Calculated properties

At the DFT-PBE level, an isolated sheet of Hf1 S1 Se1 shows an electron affinity of 5.12 eV.
According to DFT-PBE, Hf1 Nb1 O6 Sr2 [P4/mmm] (+0.75% [001] uniaxial strain) has a lattice constant a of 5.792 angstrom, a c of 4.130 angstrom, a theoretical density of 6.504 g/cc, a mean NN distance of 2.211 angstrom, a minimum first-shell coordination distance d_min of Sr of 2.896 angstrom and a longest Sr–neighbour distance in the first coordination sphere of 2.908 angstrom.
At the HSE06@PBE level, an isolated sheet of Te2 W1 (both in-plane lattice constants changed by +2%) shows a calculated E_g^dir of 1.382 eV.
According to DFT-PBEsol, Al1 B2 Ga1 P4 [Pmm2] has a theoretical density of 3.168 g/cc, a mean NN distance of 2.146 angstrom, a lattice constant a of 3.300 angstrom, a b of 4.661 angstrom, a c of 8.255 angstrom and a first-shell ⟨d⟩ at the P site of 2.262 angstrom.
At the DFT (r2SCAN) level, B2 Fe1 Mn2 O6 [Pnnm] shows a calculated gap between occupied and unoccupied bands at the sampled k-points (may overestimate the band gap, reported as 0 below 0.1 eV) of 1.15 eV.
According to HSE06@PBE, Zn6WTeN8 [Pm] (-1.2% uniaxial strain along [001]) has a calculated E_g^dir of 2.744 eV.
At the SevenNet-0 (machine-learned potential) level, N3 Nb1 Zr2 [I4/mmm] (+1.5% [001] uniaxial strain) shows an energy difference ΔE with respect to the unstrained lattice of 3.120 meV atom⁻¹ and an axial stress under uniaxial loading (tensile positive) of 5.440 GPa.
According to DFT-PBEsol, Ag has an electronic DOS in a window of about ±0.2 eV centered on the Fermi energy of 0.276 states/eV per atom and a mean carrier speed at the Fermi energy of 13.88 10⁵ m/s.
At the B3LYP level, O6 Pb1 Sr1 Ti2 [P4/mmm] shows a calculated band-gap energy of 3.58 eV. As measured, Pb0.5Sr0.5TiO3 (alloy) has an optical gap of 3.55 eV (film).
According to DFT-PBEsol, Mo1 Ta1 Ti1 W5 [R3m] has an electronic DOS in a window of about ±0.2 eV centered on the Fermi energy of 0.550 states/eV per atom.
According to DFT-PBE, C54 TiSi2 [Fddd] ((001) plane strained biaxially by +1.5%) has a volume per atom of 14.5 A^3/atom. In experiments on unstrained TiSi2 (Fddd), the volume is 14.14 Å³/atom (diffraction).
At the DFT-PBEsol level, Ag1 In2 Ni1 [Pmm2] (P = 16 GPa) shows a volume per atom of 15.7 A^3/atom.
According to AM05, GaAl4P5 [I-4] (remark: doubtful) has an electron band mass of 0.33 m_e.
At the DFT-PBE level, Cd1 Se1 Te1 Zn1 [Pmm2] shows a volume per atom of 29.6 A^3/atom.
According to PBE+U, F7 K3 Mn2 O2 [C2/c] has a magnetic moment of 0.43 μ_B/atom.
According to DFT (r2SCAN), As1 Ga4 P1 Sb2 [Pm] (remark: doubtful: it includes the strain energy of another functional's geometry) has an enthalpy of formation of -0.32 eV atom⁻¹.
According to PBE+D3(BJ), S1 Se3 W2 [P-3m1] (P-3m1 configuration, 20% heteroatomic pairs) has an energy relative to the ordered P3m1 structure of 1.049 meV atom⁻¹.
According to DFT-PBEsol, cadmoselite (CdSe) has a calculated E_g^dir of 0.542 eV. In the lab, it shows a band gap of 1.74 eV (hexagonal).
At the PBE+U level, Ag7 Eu2 Rh3 [P2/m] shows a magnetic moment of 1.16 μ_B/atom.
According to DFT (r2SCAN), As1 Ga2 P1 [P-4m2] has a C33 of 129.0 GPa, a C44 of 66.05 GPa, a ν_H of 0.230, an empirically estimated Vickers hardness of 7.938 GPa, a longitudinal wave speed c_L in a polycrystal of 5.623 km s⁻¹ and an aggregate shear-wave velocity V_S of 3.328 km s⁻¹.
According to HSE06+D3(BJ)-ATM, In5GaAlN7 [R3m] has a calculated band-gap energy of 0.90 eV.
At the MACE-MPA-0 (machine-learned potential) level, Ta2W2CN [P2/m] shows an enthalpy of formation of -0.45 eV atom⁻¹.
According to DFT-PBE, Ge3 O8 Si1 [P2] (+3% [100] uniaxial strain) has a total (electronic + ionic) dielectric constant of 15.3.
According to DFT-PBE, Mg2Cd3O5 [I-4m2] (at 12 GPa) has a lattice constant a of 3.322 angstrom, a c of 24.54 angstrom, a theoretical density of 5.713 g/cc, a mean NN distance of 2.026 angstrom and a mean bond length between the Cd site and its 4 nearest neighbours of 2.157 angstrom.
According to MACE-MPA-0 (machine-learned potential), As1 Ga1 In1 Sb1 [R3m] (remark: without LO-TO splitting) has a highest-frequency Γ mode without LO–TO splitting of 204 cm-1.
At the DFT (r2SCAN) level, Hf1 O6 Sn1 Sr2 [Fm-3m] (P = 4.5 GPa) shows a lattice constant a of 8.103 angstrom, a theoretical density of 7.096 g/cc, a mean NN distance of 2.191 angstrom and a mean bond length between the Sr site and its 12 nearest neighbours of 2.865 angstrom.
According to DFT-PBEsol, Pd has a K_0 of 206 GPa. Measurements on it find a bulk modulus of 190.9 GPa (fcc).
At the DFT (r2SCAN) level, Lu1 Ni4 O8 Sc1 [C2/m] shows an electronic DOS in a window of about ±0.4 eV centered on the Fermi energy of 0.324 states/eV per atom.
According to GW (G0W0@PBE), C2 Si1 Ti1 [P3m1] has a calculated E_g^dir of 1.303 eV.
At the DFT-PBE level, SbIn3O6 [R3] shows an electron band mass of 1.19 m_e.
According to DFT-PBEsol, As2 Au2 Eu1 K1 [P-3m1] has a largest on-site spin moment of 6.437 Bohr magnetons.
According to DFT (r2SCAN), Cl1 Cs2 Hf1 P1 [P-6m2] (remark: doubtful: the gap is so narrow that the bands may be crossed or inverted) has a calculated E_g^dir of 0.153 eV.